formula, symmetry, case, observed, functional, remark, result
Hf3 S8 Ti1, I-42m, at 6 GPa, -, optB88-vdW, -, calculated minimum direct band gap 0.619 eV
cubic boron arsenide, -, +1.12% shear strain between [110] and [001], -, GGA-PBEsol, -, harmonic mean of the directional hole effective masses 0.230 mₑ; energy difference ΔE with respect to the unstrained lattice 0.795 meV/atom; shear stress component 1.665 GPa
6R-calcium digermanide, R-3m, -, -, DFT-LDA, -, "second-order elastic constant C44 44.73 GPa; ν_VRH 0.229; speed of sound (longitudinal, polycrystalline) 4.829 km s⁻¹; transverse acoustic velocity vT in polycrystalline form 2.863 km s⁻¹; θD from elastic constants 335.6 K"
O5 Ta1 V1, P2_1/m, at 4.5 GPa, -, r2SCAN+rVV10, -, harmonic mean of the directional hole effective masses 2.412 mₑ
aluminum phosphide, P6_3mc, at 10 GPa, "AlP (cubic, F-43m) at ambient pressure: smallest direct gap 3.6 eV (4.2 K, at Γ point)", PBE0@PBE, -, calculated minimum direct band gap 4.253 eV
Ta2Nb3C2N3, Amm2, -, -, SevenNet-0 (machine-learned potential), -, atomic volume 11.3 Å³ per atom
Al4PAs3, R3m, -, -, DFT-LDA, -, harmonic mean of the directional hole effective masses 0.279 mₑ; Hill-averaged shear modulus GH 44.37 GPa; E_VRH 111.8 GPa; second-order elastic constant C11 145.4 GPa; second-order elastic constant C12 48.42 GPa
4H-germanium carbide, P6_3mc, +2% biaxial strain in the (0001) plane, -, DFT-LDA, without LO-TO splitting, top zone-centre optical mode 780 cm^-1
AlB2-type TaB2, P6/mmm, -, volume 8.90 Å³/atom (diffraction), GGA-PBE, -, atomic volume 9.2 Å³ per atom
S3 Se1 Sn2, -, "two-dimensional structure, +2% biaxial strain in its plane", -, GGA-PBEsol, -, mean nearest-neighbor separation 2.611 angstrom; thickness excluding van der Waals radii 3.042 angstrom; shortest bond length from Se to its first coordination sphere 2.701 angstrom; d_max from Se to its first coordination shell 2.705 angstrom
As1 O5 P1, Cc, -, -, MACE-MPA-0 (machine-learned potential), -, formation energy from the elements -1.64 eV atom⁻¹
Sc2AlN3, C2/m, -, -, GGA-PBEsol, doubtful: the gap is so narrow that the bands may be inverted, harmonic mean of the directional hole effective masses 0.349 mₑ
Nb1 Se2 Ta1 Te2, P3m1, -, -, rev-vdW-DF2, -, formation energy from the elements -0.58 eV atom⁻¹
Fe1 H6 Mg1 Zn1, F-43m, -, -, MACE-MPA-0+D3(BJ) (machine-learned potential), -, Hill-averaged shear modulus GH 59.71 GPa; E_VRH 155.4 GPa; second-order elastic constant C11 205.9 GPa; second-order elastic constant C12 92.86 GPa; second-order elastic constant C44 61.92 GPa; ν_VRH 0.302
Al2 As1 Ga2 N2 P1, P2, -, -, r2SCAN meta-GGA, -, shortest bond length from P to its first coordination sphere 2.297 angstrom; d_max from P to its first coordination shell 2.313 angstrom
C6 Si5 Sn1, Cm, -2.4% biaxial strain in the (001) plane, -, HSE06 hybrid DFT, -, calculated Eg 2.75 eV